Computed values

[PBEsol] fluorite-type PtAl2 in Fm-3m: average volume per atom = 17.1 Å^3/atom [expt.: volume = 17.20 Å³/atom (diffraction)]
[PBE+D3(BJ)] Hg2SSe in P3m1: average volume per atom = 28.0 Å^3/atom
[MACE-MPA-0 (machine-learned potential)] SnSi2Ge3 in Imm2, ε_biax = +2.4% in the (001) plane: average volume per atom = 24.4 Å^3/atom
[PBEsol] Nb3VO8 (niobium vanadium oxide) in C222: average volume per atom = 11.3 Å^3/atom
[r2SCAN] LiBiTiSnO6 in R3, uniaxial [11-20] strain of +0.75%: average volume per atom = 12.0 Å^3/atom
[optB88-vdW] CsRbSnBr6 (cesium rubidium tin bromide) in F-43m: average volume per atom = 34.6 Å^3/atom
[r2SCAN] Al4HfTiO10 in Amm2, +1.2% biaxial strain in the (001) plane: average volume per atom = 10.7 Å^3/atom
[SevenNet-l3i5 (machine-learned potential)] Re3C (rhenium carbide) in Cmcm: average volume per atom = 12.7 Å^3/atom